Formula	Space group	System	Functional	Remark	Result	expt.
HgBi2	Fmmm	-	revPBE	-	DOS within ~0.4 eV of E_F 0.382 states/eV per atom	-
TlAl2CAs	P4mm	-	DFT (PBE)	doubtful: it includes the strain energy of another functional's geometry	E_form 0.11 eV atom⁻¹	-
Ba3Ti2ZrO9	Cmmm	-0.8% (001) biaxial strain	DFT (r2SCAN)	-	unit-cell parameter a 5.695 angstrom; lattice parameter b 17.08 angstrom; cell parameter along the c axis 4.111 angstrom; density 6.171 g/cm3; mean nearest-neighbour (NN) spacing 2.150 angstrom; min. Ti–1NN distance 1.948 angstrom	-
AuScHg2	Fm-3m	-	DFT (r2SCAN)	-	DOS within ~0.2 eV of E_F 0.390 states/eV per atom; average Fermi velocity 7.655 10⁵ m/s	-
Ni2GeSi	P2_1/m	uniaxially strained by +2.4% along [100]	DFT (PBE)	-	DOS within ~0.2 eV of E_F 0.305 states/eV per atom	-
InGa3O6	Cm	uniaxially strained by -2% along [100]	GLLB-SC	-	computed E_g 3.80 eV	In0.5Ga1.5O3 (alloy, monoclinic beta-Ga2O3 type (dominant), C2/m): band gap 4.55 eV (film)
InAuPdSb	F-43m	-	DFT-LDA	-	atomic volume 19.3 A^3/atom	-
Hg3Bi2S2Cl8	C2/m	-	PET-OMAD-S+D3(BJ) (machine-learned potential)	-	E_form -0.84 eV atom⁻¹	-
double perovskite Ba2ScNbO6	-	-	DFT (r2SCAN)	doubtful: it includes the strain energy of another functional's geometry	E_form -3.45 eV atom⁻¹	-
orthorhombic MgSiN2	Pna21	-	MACE-MPA-0 (machine-learned potential)	-	atomic volume 10.9 A^3/atom	-
PtNi3SnSi	P3m1	-	SevenNet-l3i5 (machine-learned potential)	without LO-TO splitting	highest optical phonon frequency at Γ 374 cm⁻¹	-
Fe7Ni	Im-3m	uniaxially strained by -3% along [110]	DFT (PBE)	-	density 8.166 g/cm3; mean nearest-neighbour (NN) spacing 2.435 angstrom; min. Fe–1NN distance 2.435 angstrom; longest Fe–X distance (X = first-shell neighbor) 2.482 angstrom; ⟨ε_⊥⟩ 0.985 %	-
Ni3Sb	Pm-3m	-	DFT (PBE)	-	single-crystal elastic constant C44 63.20 GPa; ν_VRH 0.336; aggregate compressional wave velocity V_P 5.099 km/s; aggregate shear-wave velocity V_S 2.532 km/s; θ_D from the mean sound velocity 356.6 K	-
WMoN2	Pmc2_1	-2.4% (010) biaxial strain	PET-MAD-S 1.6 (machine-learned potential)	-	atomic volume 9.8 A^3/atom	-
Sc3Al2N5	I4/mmm	+3.38% [110]/[001] shear strain	DFT (PBEsol)	-	E_strained − E_unstrained 6.913 meV atom⁻¹; shear stress σ_s 6.422 GPa	-
Cd6S3Se2Te	Cm	uniaxially strained by -1% along [100]	PET-OMat-S (machine-learned potential)	-	atomic volume 28.9 A^3/atom	-